First-principles data

| compound | space group | system | method | volume [Å³/atom] | experimental value |
|---|---|---|---|---|---|
| Ga4BeCuIr6 | P4mm | - | r²SCAN | 13 | - |
| triclinic Zn$_5$HfV$_5$BO$_{21}$ | P1 | - | r²SCANh | 12 | - |
| cubic Ti$_2$RuSi | Fm$\bar{3}$m | - | r²SCAN | 15 | - |
| orthorhombic BaSi$_2$ | - | - | r²SCAN | 29 | volume 29.03 Å³/atom (diffraction) |
| triclinic Pt$_2$Sn$_{12}$Ta$_5$Se$_{22}$ | P1 | NM calculation | r²SCAN+rVV10 | 24 | - |
| cubic W$_3$Co$_2$SiC | Fd$\bar{3}$m | - | r²SCAN | 12 | - |
| monoclinic Te$_2$O$_5$ | P2$_1$ | - | r²SCAN | 14 | volume 13.85 Å³/atom (diffraction) |
| monoclinic NaAgGeSeS$_2$ | Cc | - | r²SCAN+rVV10 | 23 | - |
| PbPoO3 | P21/c | - | r²SCAN | 17 | - |
| tetragonal CuBS$_2$ | I$\bar{4}$2d | - | HSE | 14 | - |
| triclinic Fe$_{11}$Ti(PO$_4$)$_8$ | P$\bar{1}$ | - | r²SCAN+U | 12 | - |
| tetragonal ThAu$_2$Al$_2$ | P4/nmm | - | r²SCAN | 20 | - |
| hexagonal Ti$_2$TaCN$_2$ | P6$_3$/mmc | - | r²SCAN | 10 | - |
| orthorhombic NbMo$_2$Si$_6$ | C222 | - | r²SCAN | 14 | - |
| orthorhombic Zn$_{15}$PdTe$_{15}$ | Pmn2$_1$ | - | r²SCAN | 28 | - |
| monoclinic Sc$_2$WO$_6$ | P2$_1$/c | - | r²SCAN | 11 | - |